Computed values

- TiNbSi2 in Immm, No. 71: PET-OMat-S (machine-learned potential) Hill shear modulus 68.97 GPa, E_VRH 179.7 GPa
- ScIn3N4 in Pm-3m, No. 221: LAK Hill shear modulus 103.0 GPa, E_VRH 258.0 GPa, mixing energy relative to InN and ScN in the Fm-3m structure 46.57 meV atom⁻¹, Hill-averaged Poisson ratio 0.252, vL (polycrystal) 6.537 km s⁻¹, S-wave velocity of the polycrystalline material 3.765 km s⁻¹
- Cd2Zn2S3Te in P3m1, No. 156: DFT-PBE Hill shear modulus 19.43 GPa, E_VRH 51.81 GPa, elastic stiffness constant C11 75.07 GPa, elastic stiffness constant C12 38.22 GPa, elastic stiffness constant C13 35.12 GPa
- GeSnSiN4 in Pm, No. 6: SevenNet-l3i5+D3(BJ) (machine-learned potential) Hill shear modulus 51.76 GPa, E_VRH 140.4 GPa, largest normal-mode wavenumber at the simulation cell's Brillouin-zone center 956.3 cm-1, mixing energy relative to GeSi2N4 and GeSn2N4 in the Pm structure 38.77 meV atom⁻¹
- ScInSe3 in P3m1, No. 156: PET-OMat-S+D3(BJ) (machine-learned potential) Hill shear modulus 16.79 GPa, E_VRH 43.81 GPa, elastic stiffness constant C11 75.53 GPa, elastic stiffness constant C12 29.60 GPa, elastic stiffness constant C13 19.46 GPa, elastic stiffness constant C33 55.25 GPa
- Ba2ZrMnO6 in P4/mmm: PET-OMat-S (machine-learned potential) (remark: not the ground state) Hill shear modulus 93.46 GPa, E_VRH 228.2 GPa, elastic stiffness constant C11 280.8 GPa, elastic stiffness constant C12 82.01 GPa, elastic stiffness constant C13 69.68 GPa, elastic stiffness constant C33 229.0 GPa
- TaNbN2 in Pmc21: PET-OMat-S (machine-learned potential) Hill shear modulus 54.94 GPa, E_VRH 151.9 GPa, Hill-averaged Poisson ratio 0.382
- Bi4TeS3Se2 in P2/m, No. 10: MACE-MPA-0+D3(BJ) (machine-learned potential) Hill shear modulus 15.82 GPa, E_VRH 41.50 GPa, largest normal-mode wavenumber at the simulation cell's Brillouin-zone center 227.5 cm-1, mixing energy relative to Bi2Te2Se and Bi2S2Se in the P2/m structure 41.59 meV atom⁻¹
- zincblende aluminum monophosphide in F-43m, No. 216: WC Hill shear modulus 45.49 GPa, E_VRH 115.6 GPa, elastic stiffness constant C11 125.2 GPa, elastic stiffness constant C12 63.56 GPa, elastic stiffness constant C44 59.05 GPa, Hill-averaged Poisson ratio 0.271
- GaB3SbP3 in R3m: DFT-PBEsol (remark: doubtful: the k-mesh, or the interpolation on it, may be too coarse) Hill shear modulus 90.02 GPa, E_VRH 216.1 GPa, Hill-averaged Poisson ratio 0.201, theoretical Vickers hardness (Hv, empirical model) 13.59 GPa, vL (polycrystal) 7.407 km s⁻¹, S-wave velocity of the polycrystalline material 4.534 km s⁻¹
- MnFeNi in I4mm, No. 107: MEAM (force field) Hill shear modulus 53.99 GPa, E_VRH 145.7 GPa, elastic stiffness constant C11 264.0 GPa, elastic stiffness constant C12 83.80 GPa, elastic stiffness constant C13 136.6 GPa, elastic stiffness constant C33 211.1 GPa; vs expt.: MnFeNi (alloy, Fm-3m): shear modulus = 76.1 GPa (293 K)
- B6P5N in Cm, No. 8: GFN1-xTB (tight binding) Hill shear modulus 151.7 GPa, E_VRH 357.1 GPa, Hill-averaged Poisson ratio 0.177, theoretical Vickers hardness (Hv, empirical model) 22.91 GPa
- Zn4Se2STe in Pm: Stillinger-Weber (force field) Hill shear modulus 33.68 GPa, E_VRH 88.49 GPa, largest normal-mode wavenumber at the simulation cell's Brillouin-zone center 420.4 cm-1, mixing energy relative to Zn4Se3Te and Zn4S3Te in the Amm2 structure 1.578 meV atom⁻¹, Hill-averaged Poisson ratio 0.314, vL (polycrystal) 4.932 km s⁻¹
- Al6Ga2PAs7 in Cm, No. 8: MACE-MPA-0 (machine-learned potential) Hill shear modulus 35.89 GPa, E_VRH 93.85 GPa, largest normal-mode wavenumber at the simulation cell's Brillouin-zone center 394.6 cm-1, mixing energy relative to Ga8PAs7 and Al8PAs7 in the Cm structure 1.662 meV atom⁻¹, Hill-averaged Poisson ratio 0.307, theoretical Vickers hardness (Hv, empirical model) 5.420 GPa
- HfWN2 in P-6, No. 174: SevenNet-0 (machine-learned potential) Hill shear modulus 50.07 GPa, E_VRH 140.8 GPa, elastic stiffness constant C11 271.0 GPa, elastic stiffness constant C12 208.7 GPa, elastic stiffness constant C13 219.0 GPa, elastic stiffness constant C33 529.4 GPa
- IrPd2NiGe2 in P4/nmm, No. 129: PET-OMat-S (machine-learned potential) Hill shear modulus 31.85 GPa, E_VRH 89.59 GPa, elastic stiffness constant C11 188.6 GPa, elastic stiffness constant C12 133.4 GPa, elastic stiffness constant C13 138.9 GPa, elastic stiffness constant C33 252.7 GPa
- CsKPdBr4 in Pmmm, No. 47: PET-OMAD-S (machine-learned potential) Hill shear modulus 5.93 GPa, E_VRH 14.99 GPa, largest normal-mode wavenumber at the simulation cell's Brillouin-zone center 254.7 cm-1, mixing energy relative to K2PdBr4 and Cs2PdBr4 in the P4/mmm structure 3.888 meV atom⁻¹
- GaAl2P3 in P3m1, No. 156: GFN1-xTB (tight binding) Hill shear modulus 35.34 GPa, E_VRH 89.63 GPa, elastic stiffness constant C11 118.2 GPa, elastic stiffness constant C12 42.05 GPa, elastic stiffness constant C13 34.33 GPa, elastic stiffness constant C33 122.1 GPa
- antifluorite K2Se in Fm-3m: PET-OMat-S+D3(BJ) (machine-learned potential) Hill shear modulus 6.51 GPa, E_VRH 17.62 GPa, elastic stiffness constant C11 30.37 GPa, elastic stiffness constant C12 14.92 GPa, elastic stiffness constant C44 5.81 GPa, Hill-averaged Poisson ratio 0.354
- Mg2SnGeO6 in R3: rigid-ion Morse (force field) Hill shear modulus 86.60 GPa, E_VRH 222.9 GPa, largest normal-mode wavenumber at the simulation cell's Brillouin-zone center 809.6 cm-1, mixing energy relative to MgGeO3 and MgSnO3 in the R32 structure -3.399 meV atom⁻¹, Hill-averaged Poisson ratio 0.287, vL (polycrystal) 7.402 km s⁻¹
- HfZrMn4 in P63mc, No. 186: SevenNet-0 (machine-learned potential) Hill shear modulus 22.29 GPa, E_VRH 64.05 GPa, largest normal-mode wavenumber at the simulation cell's Brillouin-zone center 222.3 cm-1, mixing energy relative to ZrMn2 and HfMn2 in the P63/mmc structure -1.409 meV atom⁻¹, Hill-averaged Poisson ratio 0.437, vL (polycrystal) 4.586 km s⁻¹
- Ti2VW3N6 in Imm2: MACE-MPA-0 (machine-learned potential) Hill shear modulus 159.4 GPa, E_VRH 416.8 GPa, largest normal-mode wavenumber at the simulation cell's Brillouin-zone center 494.4 cm-1, mixing energy relative to VWN2 and TiWN2 in the Imm2 structure -0.366 meV atom⁻¹, Hill-averaged Poisson ratio 0.307, vL (polycrystal) 7.128 km s⁻¹
- SnSeS in Imma, No. 74: DFT-PBE Hill shear modulus 21.76 GPa, E_VRH 53.84 GPa, mixing energy relative to SnS2 and SnSe2 in the Fd-3m structure 3.072 meV atom⁻¹, Hill-averaged Poisson ratio 0.237, vL (polycrystal) 3.614 km s⁻¹, S-wave velocity of the polycrystalline material 2.121 km s⁻¹
- Ga4As3P in P-43m: PBE+D3(BJ) Hill shear modulus 43.46 GPa, E_VRH 108.9 GPa, largest normal-mode wavenumber at the simulation cell's Brillouin-zone center 346.4 cm-1, mixing energy relative to GaAs and GaP in the F-43m structure 5.473 meV atom⁻¹, Hill-averaged Poisson ratio 0.253, theoretical Vickers hardness (Hv, empirical model) 6.562 GPa
- Ni8Ag2Cu2SnSb3 in I4/mmm, No. 139: PET-OMat-S (machine-learned potential) Hill shear modulus 31.78 GPa, E_VRH 88.42 GPa, largest normal-mode wavenumber at the simulation cell's Brillouin-zone center 230.5 cm-1, Hill-averaged Poisson ratio 0.391
- B1 yttrium(III) nitride: DFT-PBE Hill shear modulus 121.0 GPa, E_VRH 289.8 GPa, elastic stiffness constant C11 314.6 GPa, elastic stiffness constant C12 82.03 GPa, elastic stiffness constant C44 124.3 GPa, Hill-averaged Poisson ratio 0.197
- Ga2S3 (digallium trisulfide) in R-3c, No. 167: PET-OMat-S (machine-learned potential) Hill shear modulus 22.80 GPa, E_VRH 62.63 GPa, elastic stiffness constant C11 135.3 GPa, elastic stiffness constant C12 74.86 GPa, elastic stiffness constant C13 47.45 GPa, elastic stiffness constant C33 136.2 GPa
- Al2PSb in P3m1, No. 156: DFT-PBE Hill shear modulus 34.75 GPa, E_VRH 87.66 GPa, elastic stiffness constant C11 111.1 GPa, elastic stiffness constant C12 39.24 GPa, elastic stiffness constant C13 29.51 GPa, elastic stiffness constant C33 132.4 GPa
- Tl3AsSe2S in Cm, No. 8: MACE-MPA-0 (machine-learned potential) Hill shear modulus 3.39 GPa, E_VRH 9.17 GPa, largest normal-mode wavenumber at the simulation cell's Brillouin-zone center 314.4 cm-1, mixing energy relative to Tl3AsSe3 and Tl3AsS3 in the R3m structure 2.031 meV atom⁻¹, Hill-averaged Poisson ratio 0.352, vL (polycrystal) 1.490 km s⁻¹
- PtFeCo3Ni3 in C2/m, No. 12: PET-OMat-S (machine-learned potential) Hill shear modulus 92.65 GPa, E_VRH 241.2 GPa, largest normal-mode wavenumber at the simulation cell's Brillouin-zone center 277.4 cm-1, mixing energy relative to PtFeNi6 and PtFeCo6 in the Fm-3m structure -2.493 meV atom⁻¹
- Cu2InAlO4 in C2/m, No. 12: SevenNet-l3i5 (machine-learned potential) Hill shear modulus 51.92 GPa, E_VRH 139.4 GPa, Hill-averaged Poisson ratio 0.343
- BaCaMoWO8 in I-4, No. 82: PET-OMat-S (machine-learned potential) Hill shear modulus 23.83 GPa, E_VRH 63.31 GPa, elastic stiffness constant C11 103.9 GPa, elastic stiffness constant C12 45.96 GPa, elastic stiffness constant C13 42.49 GPa, elastic stiffness constant C33 86.21 GPa